Calculated properties

Ti3BC3 [P4/mmm] by BLYP → formation energy -0.8 eV/atom
B$_{2}$NP [#31], -2.25% uniaxial strain along [010] by GFN1-xTB (tight binding) → energy relative to the unstrained cell 7.289 meV/atom, uniaxial stress, positive in tension -11.80 GPa
TiMoNi$_{2}$Zn$_{2}$ intermetallic [#164] by SevenNet-0 (machine-learned potential) → bulk modulus 168 GPa
Pb$_{4}$SnSe$_{3}$Te$_{2}$ [#160] by GGA-PBEsol → lowest optical phonon at the zone centre (negative if imaginary) 28.17 cm⁻¹
ZrNb3N4 [Pm-3m] by HSE (remark: doubtful: the cell and its end members may not have kept one structure) → energy of mixing from ZrN and NbN in the Fm-3m structure 18.13 meV/atom
V3B2 [P4/mbm] by AM05 → volume 10 Å³/atom; vs measured: volume 10.02 Å³/atom (diffraction)
Sc$_{4}$PdAg intermetallic [#65] by HISS+SOC → calculated band gap 0.0 eV
SrPbSSe [#123] by MS0 → volume 29 Å³/atom
YPSe$_{4}$ [#2], at 1.5 GPa by HSE06+D3 → lattice constant a 6.613 Å, lattice constant b 6.767 Å, lattice constant c 6.946 Å, density 4.710 g/cm³, mean distance to the nearest neighbour 2.291 Å, shortest distance from P to its first shell of neighbours 2.150 Å
ScPdIn intermetallic [#63] by GGA-PBEsol → bulk modulus 107 GPa
PtVTe$_{3}$S [#156] by rVV10 (remark: without LO-TO splitting) → highest zone-center phonon frequency 216 cm-1
VNb$_{5}$ intermetallic [#65], at 7.5 GPa by GGA-PBEsol (remark: without LO-TO splitting) → highest zone-center phonon frequency 247 cm-1
hexagonal WSi$_{2}$ [#180], +1.6% uniaxial strain along [11-20] by SCAN → energy relative to the unstrained cell 4.035 meV/atom, uniaxial stress, positive in tension 6.154 GPa
strontium nickel iodide Sr$_{2}$NiI$_{6}$ [#12] by rVV10 → lowest optical phonon at the zone centre (negative if imaginary) -32.90 cm⁻¹
LaScNi2Sn2 [P-3m1] by PET-OMAD-S (machine-learned potential) → lowest optical phonon at the zone centre (negative if imaginary) 76.61 cm⁻¹
lead palladium platinum oxide PbPdPt$_{2}$O$_{6}$ [#65] by LDA (VWN) → density of states within about 0.2 eV of the Fermi level 0.433 states/eV per atom
ZrNi2Ge [P63/mmc] by MACE-MPA-0 (machine-learned potential) (remark: without LO-TO splitting) → highest zone-center phonon frequency 242 cm-1
3C-AlN by GGA-PBEsol → volume 11 Å³/atom; vs measured: AlN (P63mc): volume 10.43 Å³/atom (diffraction)
Sb$_{3}$AlNAs$_{3}$ [#8], -1.5% biaxial strain in the (001) plane by r²SCAN (remark: doubtful: it relaxed to a cell whose proportions differ from the given one's by over 8%; without LO-TO splitting) → highest zone-center phonon frequency 683 cm-1
KAsO$_{3}$ [#148] by TM → calculated smallest direct gap 3.548 eV
hcp Ar, at 8 GPa by HSE06+D3 → calculated band gap 11.3 eV; vs measured: Ar (solid) at ambient pressure: band gap 14.2 eV (between occupied and unoccupied single-particle bands)
NbCuNi$_{6}$ intermetallic [#65], at 8 GPa by WC → density of states within about 0.2 eV of the Fermi level 1.025 states/eV per atom
NbMo4Pt2Cu [P-4m2] by r²SCAN → volume 15 Å³/atom
MgScNO [#51] by vdW-DF3-opt2 → hole mass (harmonic mean over directions) 0.566 m_e